First-principles data

We ran r2SCAN on ScAgS<sub>2</sub> (R-3m) and found that its theoretical density is 4.63 g/cm3, its formation energy ΔE<sub>cp</sub> relative to the most competing phases is 29 meV per atom and its atomization energy per atom is 4.59 eV/atom.
When Be<sub>2</sub>GeO<sub>4</sub> (P2<sub>1</sub>/c) (temperature: 300, bands: hse06, carriers: electrons, doping: 19) is calculated with strained cells' levels (r²SCAN, without spin-orbit coupling), the electron deformation potential is 4.2 eV.
We ran r2SCAN on AgLaF<sub>4</sub> (P2<sub>1</sub>/m) and found that its volume is 14.8 Å^3/atom.
We ran r2SCAN on Cd2P2Se6 (R-3) and found that its m<sub>h</sub>* along the heaviest direction is 17.21 m0, its separation ΔE between the top valence band and the next lower band at the hole band edge is 0.37 eV, its smallest splitting between the lowest and next conduction bands near the conduction band minimum is 0.69 eV, its smallest energy separation to the next band among states near the valence band maximum is 0.12 eV and its avg. in-plane m<sub>h</sub>* from r2SCAN is 0.84 m0.
We ran r2SCAN on Sc2RuZn3 (R-3m) and found that its magnetic moment per atom is 0.00 Bohr magnetons per atom.
We ran r2SCAN on Li<sub>3</sub>N<sub>3</sub>Br<sub>2</sub> (C2/m) and found that its magnetic moment per atom is 0.00 Bohr magnetons per atom.
We ran r2SCAN on CuFeS2 (I-42d) and found that its m*<sub>DOS</sub>,e is 1.83 m0, its minimum directional electron effective mass is 1.30 m0, its maximum directional electron effective mass is 1.82 m0, its splitting between the lowest and next conduction bands at the conduction band minimum is 0.27 eV, its DOS effective mass m<sub>d</sub>* for holes is 1.89 m0 and its hole effective mass in the lightest direction is 0.82 m0.
We ran r2SCAN on TcTiHfB<sub>2</sub> (Pmc2<sub>1</sub>) and found that its electron-phonon resistivity at 300 K is 14.2 uOhm cm.
When δ-Ga<sub>3</sub>Ni<sub>5</sub> is calculated with PBEsol, at 300 K with vibrations, the mean atomic volume at T = 300 K from the PBEsol functional with lattice vibrations is 11.57 Å^3/atom. In the lab, it shows a volume of 11.92 Å³/atom (diffraction).
We ran r²SCAN+rVV10 on Tl<sub>3</sub>Hg<sub>4</sub>Pd<sub>2</sub>Pr (I4/mmm) and found that its heat of formation is -0.29 eV/atom.
When antiperovskite SnSc<sub>3</sub>C is calculated with r2SCAN, the volume is 18.6 Å^3/atom.
When HfSrP<sub>2</sub> (R-3m) is calculated with HSE06, the calculated energy gap is 0.00 eV.